Calculated properties

FePd (P21/m) / r2SCAN / volume 14 Å³ per atom
B14Se5 (Cm) / r²SCAN+rVV10 / volume 13 Å³ per atom
S (P2/c), no spin / r²SCAN+rVV10 / volume 24 Å³ per atom [experiment: S (Fddd): volume = 25.52 Å³/atom (diffraction)]
C2HfZr3 (P63/mmc) / r2SCAN / volume 17 Å³ per atom
As2Ba3GaLiO5Sc2 (I-4m2) / r²SCANh / volume 18 Å³ per atom
MgMoF8 (P-1) / r²SCAN+rVV10 / volume 12 Å³ per atom
Y2CoSnO6 (R-3m) / r²SCAN+U+rVV10 / volume 14 Å³ per atom
Ba6OSSi2 (R-3) / r²SCAN+rVV10 / volume 34 Å³ per atom
CoO (Ama2) / r²SCAN+U / volume 10 Å³ per atom [experiment: CoO (Fm-3m): volume = 9.65 Å³/atom (diffraction)]
YTi4N5 (P3) / r2SCAN / volume 11 Å³ per atom
Be3Bi2P4 (P1) / r²SCAN+rVV10 / volume 20 Å³ per atom
N2SSr2 (P42/mmc) / r2SCAN / volume 20 Å³ per atom
Ge2NiO5 (P-1) / HSE06 / volume 10 Å³ per atom
AuMnNbSiSn (P21/m) / r2SCAN / volume 18 Å³ per atom
BFS (P21), treated as non-magnetic / r²SCAN+rVV10 / volume 18 Å³ per atom
NiScSe (P-1) / r²SCAN+rVV10 / volume 18 Å³ per atom
Ba2Ge2Bi (P21/m) / r2SCAN / volume 35 Å³ per atom
AlFeY (Imma) / r2SCAN / volume 19 Å³ per atom
IrOsTa (Ama2) / r2SCAN / volume 15 Å³ per atom
O6Ru2Si (P42/mnm) / r2SCAN / volume 10 Å³ per atom
O3Te (Pm-3m), treated as non-magnetic / r2SCAN / volume 13 Å³ per atom [experiment: O3Te (R-3c): volume = 11.27 Å³/atom (diffraction)]
Ba2O5Sr3 (Cmcm) / r2SCAN / volume 18 Å³ per atom
AuHfTiO5 (P2/m) / r²SCAN+U / volume 13 Å³ per atom
Co2IrSn (Cmcm), treated as non-magnetic / r2SCAN / volume 13 Å³ per atom